First-principles data

When Pd4Cu3 (R3) is calculated with r2SCAN, the density ρ is 10.77 g/cm^3, the mean nearest-neighbour distance is 2.620 Å, the cell parameter a is 7.093 Å, the cell parameter along the c axis is 6.541 Å and the mean distance between the palladium site and the 12 closest atoms is 2.684 Å.
When SrPbSn2O6 (R3) is calculated with r2SCAN (remark: doubtful: two programs disagree under PBEsol), the density ρ is 6.891 g/cm^3.
When IrPdGeSi (Pmn21) is calculated with BEEF-vdW, the average volume per atom is 15.6 Å³/atom.
When ordered Ge0.125Si0.875 (Cm) (-2.4% (001) biaxial strain) is calculated with GFN1-xTB (tight binding), the energy difference ΔE with respect to the unstrained lattice is 12.41 meV/atom and the average in-plane stress (tensile positive) is -3.795 GPa.
We ran r2SCAN on LaRu2P2 (Fmmm) and found that its cell parameter a is 5.690 Å, its b-axis length is 5.692 Å, its cell parameter along the c axis is 11.00 Å, its density ρ is 7.514 g/cm^3, its mean nearest-neighbour distance is 2.506 Å and its average nearest-neighbor distance around La (CN = 16) is 3.336 Å.
When GaAlTe3 (Cc) is calculated with r2SCAN, the electron effective mass is 0.50 m₀.
We ran MACE-MPA-0 (machine-learned potential) on ordered MgYCuAs1.5P0.5 (Cm) and found that its E_form is -0.83 eV/atom.
When Mg2FeH6 (Fm-3m) (at 5 GPa) is calculated with PBEsol, the average volume per atom is 6.7 Å³/atom. Experiment gives Mg2FeH6 (Fm-3m) at ambient pressure a volume of 7.38 Å³/atom (diffraction).
When Ba2Pd2TeSe (C2/m) is calculated with HSE06, the mh* (harmonic average over directions) is 0.146 m₀ and the formation energy referenced to the P63/mmc phases of BaPdTe and BaPdSe is 9.358 meV/atom.
When Cu2ZnSiS2Se2 (Fmm2) (-3% (001) biaxial strain) is calculated with LDA, the energy difference ΔE with respect to the unstrained lattice is 11.69 meV/atom and the average in-plane stress (tensile positive) is -3.420 GPa.
When MoNi3 (P63/mmc) is calculated with OFR2, the E_form is -0.04 eV/atom.
We ran PET-OMat-S (machine-learned potential) on ScAuCu (Cmcm) and found that its bulk modulus B is 106 GPa.
We ran PBEsol on YSeO (Cmce) and found that its bulk modulus B is 104 GPa.
We ran HSE06 on Y2CuZnP2O2 (P-4m2) (on the lattice of Y2CuZnAs2O2) and found that its calculated band gap is 0.00 eV.
When Ti2HfC3 (Immm) is calculated with PET-OMat-S (machine-learned potential) (remark: without LO-TO splitting), the ω_max(Γ) is 651 cm-1.
When TaMo5 (Cmmm) (+1% (001) biaxial strain) is calculated with HSE06, the density of states N(E) averaged over approximately EF ± 0.2 eV is 0.406 states/eV per atom, the energy difference ΔE with respect to the unstrained lattice is 4.111 meV/atom and the average in-plane stress (tensile positive) is 4.322 GPa.
When magnesium sesquicarbide (Mg2C3) (C2/m) (under uniaxial strain of +2.4% in the [001] direction) is calculated with HSE06 (remark: without LO-TO splitting), the ω_max(Γ) is 1743 cm-1.
When HfWSe2Te2 (P-6m2) (fixed VWSe2Te2 cell) is calculated with r²SCAN+rVV10, the density of states N(E) averaged over approximately EF ± 0.2 eV is 0.601 states/eV per atom.
We ran r²SCAN+D3(BJ) on Nb3Te2 (I4/mmm) (+2% biaxial strain in the (001) plane, other dimensions held) (remark: doubtful) and found that its energy difference ΔE with respect to the unstrained lattice is 15.33 meV/atom.
When SrMoF6 (P312) is calculated with PBEsol+U (remark: without LO-TO splitting), the ω_max(Γ) is 605 cm-1.
When VMn2 (I4/mmm) is calculated with MACE-MPA-0 (machine-learned potential), the softest optical mode frequency at q = 0 (negative if unstable) is 182.5 cm-1.
When BeZnSe2 (Pmc21) is calculated with r2SCAN, the Γ-point frequency of the computational cell's topmost phonon branch is 518.1 cm-1.
We ran SOGGA on ordered Mg0.25Cd0.75S0.5Se0.5 (R-3m) and found that its density of states N(E) averaged over approximately EF ± 0.2 eV is 0.066 states/eV per atom.
We ran r2SCAN on CuCd2GaSe4 (I-4) (-1.2% (110) biaxial strain) (remark: without LO-TO splitting) and found that its ω_max(Γ) is 246 cm-1.